First-principles data

LaY2C in R-3m by DFT (PBE) → average volume per atom 26.7 A^3/atom
monoclinic Co2O5Sr2 in Cc by r2SCAN+U → largest site-resolved magnetic moment 2.83 Bohr magnetons, saturation magnetization 0.00 T [expt.: SrCoO2.5 (Ima2): ordered moment 3.12 μB (for Co, give or take 0.13, the larger of two, on the octahedral site, at 10 K, by neutron diffraction, on a powder)]
cubic CaMnO2 in Fd-3m by r2SCAN+rVV10 → calculated density 4.37 g cm⁻³, E_hull (compound itself excluded from the hull) 36 meV atom⁻¹, cohesive energy 5.41 eV per atom
rhombohedral CrMn3O8Rb in R-3m by r2SCAN+rVV10 → calculated density 3.73 g cm⁻³, E_hull (compound itself excluded from the hull) 28 meV atom⁻¹, cohesive energy 5.08 eV per atom
Sr6Mn3O11 in Immm by r2SCAN+U → average volume per atom 13.7 A^3/atom
Rh2Sb3P3 in R-3 by DFT (r2SCAN) → net magnetization 0.00 μ_B/atom
CdFeOCl3 in P2/m, transition: Néel by r2SCAN linear response, mean field → linear-response MFA antiferromagnetic transition temperature T_N 1618 K
orthorhombic O5Tl4W in Aea2 by hybrid DFT (HSE06) → theoretical band-gap energy 2.38 eV